[SG4] RbAgSb2S4 (C2), on the lattice of RbKSb2S4 (remark: doubtful: a control may not isolate what it is meant to, or may not be quite as described): lowest ω_opt(Γ) (< 0 if imaginary) = -66.84 cm⁻¹
[r2SCAN+D4] BaHBrCl (Pm), (001) biaxial strain, ε = -0.5% (remark: without LO-TO splitting): maximum zone-center phonon frequency (no LO-TO splitting) = 4342 cm⁻¹
[DFT-PBEsol] BaCoRhGe2 (I-4m2): C33 = 70.41 GPa, C44 = 54.08 GPa, polarization-averaged intraband plasma energy = 2.972 eV, Drude plasma frequency for light polarized in the basal plane = 2.520 eV, ωp ∥ c = 3.714 eV, bulk resistivity × MFP, directional mean = 28.03 10⁻¹⁶ Ω m²
[DFT-r2SCAN] Ba4Mg4CuAg3 (I4mm): average DOS within approximately ±0.4 eV of the Fermi level = 0.716 states/eV per atom, highest Gamma-point phonon wavenumber of the calculated cell = 221.4 cm⁻¹, formation energy referenced to the P4/nmm phases of BaMgCu and BaMgAg = 3.029 meV per atom
[DFT-r2SCAN] Hf2ZrIn9 (Fmmm): mass per unit volume = 9.252 g/cm³, average nearest-neighbor distance = 2.999 Å, a-axis lattice constant = 5.999 Å, cell parameter along the b axis = 9.839 Å, cell length c = 18.02 Å, average distance from Zr to its 12 nearest neighbors = 3.168 Å
[PET-MAD-S 1.6 (machine-learned potential)] ordered Cs0.5KRb0.5AuP (Pm), (001) biaxial strain, ε∥ = +2%, ε⊥ = 0 (remark: without LO-TO splitting): maximum zone-center phonon frequency (no LO-TO splitting) = 286 cm⁻¹
[PBEsol+D3] Te2AsPCl2 (Pm): average volume per atom = 25.0 A^3/atom
[DFT-PBEsol] caesium nitrate (Pmmn), (100) biaxial strain, ε∥ = +2%, ε⊥ = 0: lowest ω_opt(Γ) (< 0 if imaginary) = 33.21 cm⁻¹, average electronic part of the relative permittivity = 2.464, directionally averaged long-wavelength refractive index = 1.570; vs lab value: unstrained CsNO3 (hexagonal, P31): refractive index = 1.55
[DFT-PBEsol] La2MnCoSi6 (Amm2), (001) biaxial strain, ε = -0.75% (remark: without LO-TO splitting): maximum zone-center phonon frequency (no LO-TO splitting) = 404 cm⁻¹
[DFT (LDA)] Ca2RuPtO6 (C2/m): magnetic moment per atom = 0.16 μB/atom
[DFT-r2SCAN] Ru2ZnAl3 (Cmmm): formation energy = -0.58 eV/atom
[DFT-r2SCAN] CsRbCaCl4 (I4mm), (001) biaxial strain, ε = +1.2%: a-axis lattice constant = 5.417 Å, cell length c = 16.85 Å, mass per unit volume = 2.689 g/cm³, average nearest-neighbor distance = 2.884 Å, minimum first-shell distance around Rb = 3.323 Å, maximum first-shell bond length around rubidium = 3.843 Å
[DFT (LDA)] MnGa (P2_13), pressure: 5 GPa: computed bandgap = 0.00 eV
[DFT-PBEsol] Nb5Pb (Cmmm): average DOS within approximately ±0.2 eV of the Fermi level = 0.850 states/eV per atom, Hill shear modulus = 54.36 GPa, VRH-averaged elastic modulus E = 147.3 GPa, VRH Poisson's ratio = 0.355, isotropic aggregate VP = 4.890 km s⁻¹, aggregate shear-wave velocity VS = 2.318 km s⁻¹
[DFT-r2SCAN] Pt3Ni2Cd (P4/mmm): magnetic moment per atom = 0.44 μB/atom
[MACE-MPA-0+D3(BJ) (machine-learned potential)] Sr2ScBiO6 (R-3): lowest ω_opt(Γ) (< 0 if imaginary) = -44.46 cm⁻¹
[DFT-HSE06] ordered Ge0.5Si2.5C (Amm2), lattice parameters set to SnSi5C2 values: average DOS within approximately ±0.2 eV of the Fermi level = 0.168 states/eV per atom
[DFT-r2SCAN] nickel monogermanide (Pm-3m): average volume per atom = 12.7 A^3/atom; vs lab value: NiGe (Pnma): volume = 13.40 Å³/atom (diffraction)
[DFT (LDA)] Ra2YSbO6 (Fm-3m) (remark: doubtful): reciprocal of the direction-averaged inverse hole effective mass = 1.452 m_e
[PBEsol+SOC] Fe2CoGe (P4/mmm), (100) biaxial strain, ε = -1%: computed bandgap = 0.00 eV
[DFT-PBEsol] Rb2CsTeH (P4/mmm): average volume per atom = 35.7 A^3/atom
[DFT-PBEsol] Rb4HgSb2 (R-3m): θD from the mean sound velocity = 107.5 K
[DFT-PBEsol] Al4SiGe3O14 (R-3m): compression modulus = 232 GPa
[DFT-PBEsol] In2AsN (P4/mmm), pressure: 6 GPa (remark: without LO-TO splitting): maximum zone-center phonon frequency (no LO-TO splitting) = 284 cm⁻¹